DFT results

famatinite-type Cu3SbSe4 was studied in r2SCANh, where its isotropic shear modulus equals 27.0 GPa, its isotropic Young's modulus equals 71.3 GPa, its isotropic Poisson's ratio equals 0.319, its elastic constant C11 equals 87.2 GPa, its elastic constant C12 equals 55.2 GPa and its elastic constant C13 equals 54.7 GPa. Experimentally, Cu3SbSe4 (I-42m) has a shear modulus of 19 GPa (298 K), a Young's modulus of 53 GPa (298 K) and a Poisson's ratio of 0.3 (polycrystal, 96.6% dense, 295 K, from measured sound velocities). Within MACE-MPA-0 (a learned potential that was trained on PBE), at its own relaxed structure and not DFT's, Th2S3 (Pnma) is found to have a volume of 23.2 Å³ per atom. Experimentally, Th2S3 (Pnma) has a volume of 23.61 Å³/atom (diffraction). Within B3LYP, Ba2 Cu3 Na1 S5 (C2/m) is found to have a formation energy of -1.21 eV per atom. Within optB88-vdW, B1 RbI is found to have a volume of 48.9 Å³ per atom. When it is measured, the volume is 49.47 Å³/atom (diffraction). α-SnSe (Pnma) (at the r2SCAN+rVV10 geometry) was studied in G0W0@r2SCAN, where its theoretical least direct gap equals 1.55 eV. When SnSe (Pnma) is measured, the smallest direct gap is 1.07 eV (orthorhombic (GeS-type, Pnma), single crystal, 20 K, photoreflectance). Within DFT-r2SCAN, rutile GeO2 (P42/mnm) is found to have a formation energy of -1.82 eV per atom. Experimentally, it has a formation enthalpy of -580.2 kJ/mol (crII, 298.15 K). Heusler Pd2TiSn (Fm-3m) was studied in rev-vdW-DF2, where its volume equals 16.6 Å³ per atom. Within revTPSS, cubic Laves phase NbCo2 is found to have a formation energy of -0.17 eV per atom. As measured, it has a formation enthalpy of -13.7 kcal/mol (298 K). Within DFT-PBE, Mn1 O4 Pb2 (P-421c) is found to have a volume of 15.8 Å³ per atom. Experimentally, Mn1 O4 Pb2 (P-421c) has a volume of 14.98 Å³/atom (diffraction). Within optB86b-vdW, Al6 Be1 O10 (P21/c) is found to have a volume of 8.8 Å³ per atom. 3C-SiC was studied in DFT-r2SCAN, where its theoretical least direct gap equals 5.05 eV. Measurements on it find a smallest direct gap of 5.8 eV (3C, X5v-X1c critical point transition, assigned with band calculation, reflectivity). Within DFT-HSE06, TlCr5Se8 (C2/m) is found to have a theoretical least direct gap of 1.07 eV. Within AM05, bertrandite (Be4Si2O7(OH)2) is found to have a bulk modulus of 66 GPa. In experiments on Be4Si2O7(OH)2 (Cmc21), the bulk modulus is 70 GPa (bertrandite, single crystal, isothermal, static compression). chalcopyrite ZnSnP2 (I-42d) was studied in r2SCAN+D4, where its volume equals 22.4 Å³ per atom. Within HISS, A-type Pr2O3 (P-3m1) (on the r2SCAN structure) (remark: 4f levels left out) is found to have a theoretical band gap of 5.88 eV. Measurements on it find a band gap of 3.9 eV (single crystal, optical absorption edge). Within BLYP, palmierite-type Ba3V2O8 is found to have a formation energy of -3.04 eV per atom.